Simulation summary

Calculations on triclinic copper(II) tungstate with r²SCAN+rVV10 yield a mean atomic volume of 10.9 Å^3/atom. Experimentally, CuWO4 (P-1) has a volume of 11.10 Å³/atom (diffraction).